DFT results

- Rh2TiGa (I4/mmm): r²SCAN volume 14 Å³/atom
- MnNa₆Te₄ (P6₃mc, no. 186): r²SCAN+rVV10 volume 30 Å³/atom; vs experiment: volume = 31.36 Å³/atom (diffraction)